DFT results

At the r²SCAN level, a neutral As vacancy in LaAsTe [Pnma] (24-atom cell, from the pure elements) (remark: doubtful: it includes the strain energy of another functional's geometry) shows an E_f of 1.46 eV.
According to GGA-PBEsol, a (100) slab of WMoSi₄ (thickness ≈ 8 Å, indexed as {001} in the underlying tetragonal cell, Ge substituted for the outermost Si) has a vacuum work function of 4.52 eV.
According to r²SCAN, a (110) slab of SiS₂ (approximately 14 Å thick, with Te on the outermost S sites) has a CBM depth below vacuum of 4.15 eV.
According to GGA-PBE, a vanadium atom occupying a Pt lattice site in a sheet of PtTe₂ (site fraction 1/12) has a cell parameter a of 3.986 angstrom, a vertical distance between the top and bottom atoms of 2.949 angstrom, a ⟨d⟩ from the doped site to its 6 NNs of 2.754 angstrom and a change in the in-plane area per atom of -1.398 %.
At the rev-vdW-DF2 level, Bi substituting for Ge (site 2 of 2) in Ge2Sb2Te5 [Cm] (1 in 8) (remark: doubtful: it includes the strain energy of another functional's geometry) shows a ΔE_sub of -0.15 eV.
At the GGA-PBEsol level, SrRuO₃ [Imma, #74] shows a DOS near EF (about ±0.4 eV) of 0.534 states/eV per atom, a spin polarization ratio near the Fermi energy of -16.49 % and a maximum atom-resolved spin moment of 0.948 μB. Measurements on SrRuO3 (perovskite, Pnma) find an ordered moment of 1.4 μB (for Ru, neutron diffraction).
At the GGA-PBEsol level, the (110) surface of L10 PdPt [P4/mmm] (9.7 Å film) shows a DOS near EF (about ±0.2 eV) of 1.769 states/eV per atom.
At the vdW-DF-cx level, V(Ge)× in phenacite-type Ge₃N₄ (28-atom host supercell, Ge-rich regime) (remark: doubtful: it includes the strain energy of another functional's geometry) shows an E_f of 9.01 eV.
At the GGA-PBEsol level, Si₄C₃Ge [Pmm2, #25] shows a DOS near EF (about ±0.4 eV) of 0.115 states/eV per atom.
According to SevenNet-l3i5 (machine-learned potential), a neutral Li vacancy in LiAl [R-3m] (under +2% of biaxial strain in the (111) plane, 32-atom cell, Li-rich) has an E_f of 0.54 eV.
According to DFT-LDA, Zn3Cd5S4Se2Te2 [Cm] (remark: doubtful: it includes the strain energy of another functional's geometry) has a ΔE_mix vs. Pm Cd₄S₂SeTe and Pm Zn₄S₂SeTe of 7.387 meV per atom.
At the BLYP level, Zn(Mg) in Mg₂VBr₆ [P3̄1m, #162] (site fraction 1/6) shows a total magnetization of the cell of 9 μB and a maximum atom-resolved spin moment of 2.682 μB.
According to GGA-PBE, TaWN₂(100) [Imm2, #44] (t_film = 5.8 Å) has an avg. NN distance rNN of 2.106 angstrom, a geometric slab thickness excluding atomic radii of 4.208 angstrom and a minimum nearest-neighbour distance of 2.064 angstrom.
According to rigid-ion Morse (force field), Mg₂SnGeO₆ [R3, #146] has a VRH shear modulus G of 78.96 GPa, an isotropic Young's modulus in the Voigt–Reuss–Hill (VRH) scheme of 204.3 GPa, a Γ-point frequency of the computational cell's topmost phonon branch of 805.3 cm-1, a ΔE_mix vs. R3̄ MgSnO₃ and R3̄ MgGeO₃ of 9.737 meV per atom, a νH of 0.294 and a polycrystalline longitudinal elastic wave velocity vl of 7.188 km s⁻¹.
At the GGA-PBEsol level, ZrO₂(100) [P4₂/nmc, #137] (t_film = 9.0 Å) shows a VBM depth below vacuum of 5.15 eV.
At the GGA-PBE level, P substituting for Se in a sheet of HfSeTe (under +2.4% of biaxial strain in its plane, 12.5% P) shows a calculated highest occupied to lowest unoccupied eigenvalue gap of 0.000 eV.
At the r²SCAN level, Nb(W) in WReO₆ [P4/mmm, #123] (site fraction 1/4) (remark: doubtful: it includes the strain energy of another functional's geometry) shows a ΔE_sub of -0.47 eV.
According to SevenNet-0 (machine-learned potential), α-quartz SiO₂ has a volume of 13.4 A^3/atom. Experimentally, SiO2 (P3121) has a volume of 12.62 Å³/atom (diffraction).
According to GGA-PBE, Ir2CoAl [P-3m1] has a DOS near EF (about ±0.4 eV) of 0.848 states/eV per atom and a maximum atom-resolved spin moment of 1.733 μB.
At the PBE+D3(BJ) level, NbMo₃S₇Se [P3m1, #156] shows a cell parameter a of 3.201 angstrom and a c-axis lattice parameter of 24.16 angstrom.
At the GGA-PBEsol level, Ru(Si)× in Ru₂Si [Pnma, #62] (simulation box of 24 atoms) shows an average outward displacement of the defect's nearest neighbors of 0.003 angstrom and a max. displacement of host atoms of 0.158 angstrom.
According to GGA-PBE, the (111) surface of Ir2P [Fm-3m] (16.1 Å film) has an avg. NN distance rNN of 2.402 angstrom, a geometric slab thickness excluding atomic radii of 14.32 angstrom and a minimum nearest-neighbour distance of 2.387 angstrom.
According to GGA-PBE, Sc(Al)× (5-fold site) in ScAl₃O₆ [P3̄m1, #164] (pure-element reservoirs, 40-atom supercell) (remark: doubtful: it includes the strain energy of another functional's geometry) has an E_f of 0.01 eV.
At the GGA-PBE level, the (010) surface of In3Ga2P3As2 [Cm] (8.3 Å film) shows a VBM depth below vacuum of 5.10 eV.